DFT results

Task: estimate the r2SCAN result for La2HgO4 in C2/m.
Answer: calculated band gap 2.8 eV

Q: What does r2SCAN give for orthorhombic Zn2ThSe4 in Cccm, #66?
A: The ΔEf is -1.3 eV/atom.

Q: What does r2SCAN give for monoclinic GeH2S3 in Cc, #9?
A: The ΔEf is -0.3 eV/atom.

Task: estimate the r2SCAN result for rhombohedral LaMg2Ni9 in R-3m, #166.
Answer: density 7.39 g/cm^3, ΔE vs. competing phases 8 meV/atom, E_coh 4.30 eV/atom and electronic DOS g(EF) 0.67 per eV per atom
Experimentally, LaMg2Ni9 (R-3m) has a density of 7.11 g/cm³.

Task: estimate the r²SCAN+D4 result for orthorhombic LaTeI in Pmmn, #59.
Answer: ΔEf -1.8 eV/atom

Task: estimate the r²SCAN+rVV10 result for Ag3Au5S4 in P-1.
Answer: bulk modulus (K) 49 GPa, rigidity modulus 7 GPa and tensile modulus 21 GPa

Task: estimate the r²SCAN+rVV10 result for CoMnSe2 in I-42d.
Answer: calculated Eg^dir 1.01 eV

Task: estimate the PBE result for ErPt2Ge in Pnma (no spin) (remark: 4f levels left out).
Answer: calculated band gap 0.0 eV

Task: estimate the r²SCAN+rVV10 result for LiScIn2Cl6 in Fm-3m.
Answer: atomic volume 24 Å³/atom

Q: What does PBEsol give for monoclinic LiAl(CN2)2 in C2/m, #12?
A: The density is 2.43 g/cm^3.

Q: What does r2SCAN give for monoclinic Ca(BH4)2 in C2, #5?
A: The atomic volume is 9 Å³/atom.

Task: estimate the r²SCANh result for Sr3CaSb2O9 in P-3m1.
Answer: atomic volume 14 Å³/atom

Task: estimate the HSE06 result for hexagonal CsPbF3 in P6_3/mmc, #194.
Answer: calculated band gap 4.8 eV

Task: estimate the r²SCANh result for MnCrO4 in Pca21.
Answer: atomic volume 10 Å³/atom
When MnCrO4 (Cmcm) is measured, the volume is 12.84 Å³/atom (298 K, diffraction).

Q: What does r2SCAN give for LaY3Be2O8 in P-1?
A: The density is 5.74 g/cm^3 and the E_coh is 6.86 eV/atom.

Task: estimate the r2SCAN result for triclinic Li5Mn4O10 in P1, #1.
Answer: ΔEf -2.2 eV/atom